compound & space group & case & measured & functional & remark & result \\
\hline
TaCaO$_2$N & Pmc2$_1$ & on the r2SCAN structure & TaCaO2N (perovskite, Pnma): optical gap 2.4 eV (powder, 298 K, diffuse reflectance onset) & HSE06 & - & computed band gap E$_g$ 2.66 eV \\
Nb$_2$Bi$_2$SrO$_9$ & Cmc2$_1$ & on the r2SCAN structure & band gap 3.43 eV (powder, UV-visible absorption edge) & LC-ωPBE & - & computed band gap E$_g$ 8.73 eV \\
olivine-type MgLiPO$_4$ & - & - & - & r2SCAN+D3 & - & ion-clamped dielectric constant 2.59 \\
SnGa$_4$Ba$_4$Se$_{12}$ & P$\bar{4}$2$_1$c & - & band gap 2.16 eV (tetragonal) & HSE06 & - & computed minimum direct energy gap 2.41 eV \\
GaHfPd$_2$ & Fm$\bar{3}$m & - & - & LDA & - & unit-cell parameter a 6.284 angstrom \\
CdIn2S4 & Fd-3m & - & refractive index 2.55 & HSEsol & of the electrons alone, at long wavelengths & refractive index (RI) 2.48; optical birefringence 0.000 \\
rock salt AgBr & Fm$\bar{3}$m & - & C44 7.65 GPa (195 K) & BEEF-vdW & - & elastic tensor component C$_{33}$ 47.0 GPa; elastic tensor component C$_{44}$ 7.3 GPa; elastic tensor component C$_{66}$ 7.3 GPa \\
CoF$_2$ & P4$_2$/mnm & - & formation enthalpy -671.5 kJ/mol (298.15 K) & vdW-DF2 & - & formation energy per atom -2.13 eV/atom \\
2H-MoSe2 & P63/mmc & - & static permittivity 20 (in the basal plane) & PBE+U & - & static k value 14.7 \\
CaTi2O4-type Cr$_2$MgO$_4$ & - & - & Cr2MgO4 (Fd-3m): optical gap 1.95 eV (nanostructure, diffuse reflectance) & RPBE & - & computed band gap E$_g$ 1.17 eV \\
CdSb & Pbca & - & volume 28.46 Å³/atom (diffraction) & r²SCAN & - & mean atomic volume 29.5 Å³ per atom \\
chalcocyanite (CuSO$_4$) & - & - & - & HSE06 & in its own antiferromagnetic order & net magnetization 0.00 Bohr magnetons per atom \\
α-Mo$_3$Bi$_2$O$_{12}$ & - & on the r2SCAN structure & band gap 2.88 eV & CAM-B3LYP & - & computed band gap E$_g$ 6.60 eV \\
karrooite (MgTi2O5) & Cmcm & - & bulk modulus 165 GPa (karrooite, pseudobrookite type, ordered cations, isothermal, K' fixed at 4, high-pressure X-ray diffraction) & PET-OMat, Reuss's bound at 300 K, on a structure that the potential relaxed and DFT didn't & - & incompressibility 152 GPa \\
orthorhombic Ta$_3$N$_5$ & - & - & - & RPBE & - & maximum phonon frequency at Γ with the non-analytical term correction 903 1/cm \\
rhombohedral B$_4$C & - & - & formation enthalpy -71 kJ/mol (298 K) & revPBE & - & formation energy per atom -0.03 eV/atom \\
Ti5Ge3 & P63/mcm & - & a = 7.56, c = 5.23 Å (D8_8) & revPBE+D3 & - & unit-cell parameter a 7.436 angstrom; lattice parameter c 5.083 angstrom \\
cubic SnNb$_3$ & - & - & - & r²SCAN & - & net magnetization 0.12 Bohr magnetons per atom \\
heazlewoodite (Ni$_3$S$_2$) & - & - & a = 5.73 Å (α (low temperature, hR5)) & PBE0 & - & unit-cell parameter a 5.671 angstrom; lattice parameter c 7.040 angstrom \\
dolerophanite (Cu$_2$O$_5$S) & - & - & formation enthalpy -917 kJ/mol (powder, 298.15 K, HCl solution calorimetry) & optB88-vdW & - & formation energy per atom -1.02 eV/atom \\
FeB-type LaSi & Pnma & - & volume 25.16 Å³/atom (diffraction) & vdW-DF3-opt2 & - & mean atomic volume 25.2 Å³ per atom \\
columbite Nb$_2$MgO$_6$ & - & - & optical gap 4.2 eV (single crystal, 15 K, optical absorption edge) & PBE0 & - & computed minimum direct energy gap 6.07 eV \\
Tl2BiP2S7 & C2/c & - & volume 25.30 Å³/atom (175 K, diffraction) & r²SCAN & - & mean atomic volume 26.7 Å³ per atom \\
hcp Co & P6$_3$/mmc & - & C33 358.1 GPa (single crystal, 300 K), C44 78.3 GPa (hcp, single crystal), C66 70.6 GPa (hexagonal, single crystal, 298 K) & OFR2 & - & elastic tensor component C$_{33}$ 458 GPa; elastic tensor component C$_{44}$ 106 GPa; elastic tensor component C$_{66}$ 96.9 GPa \\